formula & symmetry & system & functional & remark & result & experiment \\
\hline
Sb$_2$Te$_3$ (antimony telluride) & - & 2D sheet & PBE & - & ionization energy 4.9 eV & - \\
(100) ordered Ti$_{0.5}$Zr$_{0.5}$ surface & Pmmn, No. 59 & slab thickness = 9.2 Å & PET-MAD-S 1.6 (machine-learned potential) & - & surface energy 1.8 J/m2 & - \\
Ta$_2$VCN$_2$ & Amm2, No. 38 & - & rVV10 & doubtful: it includes the strain energy of another functional's geometry & formation energy -0.8 eV/atom & - \\
Al4PBi2Sb & I-42m & - & PBEsol & - & density 5.043 g/cm³; mean distance to the nearest neighbour 2.523 Å; lattice constant a 6.065 Å; lattice constant c 12.15 Å; mean distance from Al to its 4 nearest neighbours 2.633 Å & - \\
SiO2 & - & (110) film, about 12 Å thick, with Se for the outermost O & PBE & - & work function 3.4 eV & - \\
In$_3$Al$_3$As$_2$Sb$_4$ & P3m1, No. 156 & neutral aluminum antisite on the indium site (site 1 of 3), pure-element reservoirs, 48-atom supercell & PBEsol & - & formation energy -0.1 eV & - \\
Na$_2$SeO & P4/mmm, No. 123 & - & PBE & - & volume 17 Å³/atom & - \\
BiSb$_3$Se$_3$Te$_3$ & Cm, No. 8 & - & r2SCAN+D3(BJ) & - & calculated widest gap near the Fermi level 0.305 eV; calculated gap between filled and empty levels 0.305 eV & - \\
ordered WS$_{1.75}$Se$_{0.25}$ & P3m1, No. 156 & tantalum substitutional on tungsten (site 1 of 4), site fraction 1/16 & PBE+D3(BJ) & - & lattice constant a 3.182 Å; lattice constant c 24.27 Å; mean distance from the doped site to its 6 nearest neighbours 2.434 Å; change in volume per atom 0.131 % & - \\
NiO & Fm-3m & (110) surface, 8.6 Å film & LDA & doubtful & surface energy 1.2 J/m2 & - \\
Hf3ZrN4 & Pm-3m & - & r2SCAN & - & density of states within about 0.4 eV of the Fermi level 0.289 states/eV per atom & - \\
SrCuNiAs2 & I-4m2 & (100) surface, 8.3 Å film & PBEsol & - & work function 3.8 eV & - \\
In$_2$GeSiO$_7$ & Cm, No. 8 & - & PBEsol & doubtful & hole mass (harmonic mean over directions) 2.344 m_e & - \\
Cu$_2$Al$_3$ & P-3m1, No. 164 & neutral carbon in an interstitial position, supercell size: 30 atoms, chemical potential limit: Al-rich & PET-MAD-S 1.6 (machine-learned potential) & - & formation energy 2.2 eV & - \\
In3GaSe4 & P3m1 & neutral Ga vacancy, 32-atom cell & PBE+D3(BJ) & - & mean outward shift of the defect site's first shell of neighbours -0.531 Å; largest shift of a host atom 1.171 Å & - \\
ordered Sn$_{0.5}$Si$_{2.5}$C & Amm2, No. 38 & - & r2SCAN & doubtful: the average over energy may be far from the value at the Fermi level itself, and can even change the other way & density of states within about 0.4 eV of the Fermi level 0.193 states/eV per atom & - \\
WMo3S8 & Pmm2 & neutral Mo vacancy (site 2 of 3), 24-atom cell & LDA & - & calculated gap between filled and empty levels 0.000 eV & - \\
ordered MoS$_{0.5}$Se$_{1.5}$ & P-6m2, No. 187 & neutral selenium vacancy (site 2 of 3), 36-site supercell & HSE06@PBE & - & calculated widest gap near the Fermi level 0.652 eV; calculated gap between filled and empty levels 0.652 eV & - \\
SnGe$_2$SeTe$_2$ & P3m1, No. 156 & phosphorus substitutional on selenium, site fraction 1/4 & LDA & doubtful: it includes the strain energy of another functional's geometry & substitution energy 0.8 eV & - \\
Al8P4Sb3As & R3m & - & PBEsol & - & hole mass (harmonic mean over directions) 0.234 m_e; energy of mixing from Al2PAs and Al2PSb in the R3m structure 8.111 meV/atom & - \\
ordered Ta$_{0.25}$Nb$_{0.75}$Ru & Cmmm, No. 65 & - & PBE & - & lowest optical phonon at the zone centre (negative if imaginary) 37.49 cm⁻¹ & - \\
PbCrO4 & P21/c & (001) surface, 10.4 Å film & AM05 & doubtful: it includes the strain energy of another functional's geometry & surface energy 0.2 J/m2 & - \\
SnS$_2$ (tin disulfide) & - & phosphorus substitutional on sulfur in a sheet, site fraction 1/24 & PBEsol & doubtful & ionization energy 6.4 eV & - \\
B5N3As2 & R3m & Sn substituting for As (site 2 of 2), 25% Sn & PBEsol & - & lattice constant a 2.810 Å; lattice constant c 39.38 Å; mean distance from the doped site to its 4 nearest neighbours 2.697 Å; change in volume per atom 2.095 % & - \\
Ba2Pd7Hg3O14 & C2/m & Sn substituting for Pd (site 4 of 4), 1 in 7 & SevenNet-l3i5 (machine-learned potential) & - & substitution energy -1.5 eV & - \\
YSc2In2N5 & C2/m & (110) surface, 9.4 Å film & SevenNet-0 (machine-learned potential) & - & surface energy 1.5 J/m2 & - \\
Y2CoAgBi2 & R3m & (11-20) surface, 7.0 Å film & PBE & doubtful: it includes the strain energy of another functional's geometry & surface energy 0.9 J/m2 & - \\
(100) TiNbO$_4$ surface & I-4m2, No. 119 & slab thickness = 3.9 Å & PBEsol & - & mean distance to the nearest neighbour 1.869 Å; distance between the film's outermost nuclei 2.317 Å; shortest distance between two atoms 1.787 Å & - \\
GaAlS$_3$ & P-1, No. 2 & selenium substitutional on sulfur (next to 3 Al and 1 Ga), site fraction 1/18 & PBE & - & mean distance from the doped site to its 4 nearest neighbours 2.551 Å & - \\
AgGaTe$_2$ (silver gallium telluride) & I-42d, No. 122 & (110) surface plane, slab thickness = 4.5 Å & r2SCAN+D3(BJ) & doubtful: it includes the strain energy of another functional's geometry & surface energy 0.4 J/m2 & - \\
A15 Mo$_3$Al & Pm-3n, No. 223 & - & PBE & - & density of states within about 0.4 eV of the Fermi level 0.429 states/eV per atom & - \\
rh-indium oxide & - & - & CHGNet 0.3.0 (machine-learned potential) & - & volume 13 Å³/atom & volume = 12.61 Å³/atom (diffraction) \\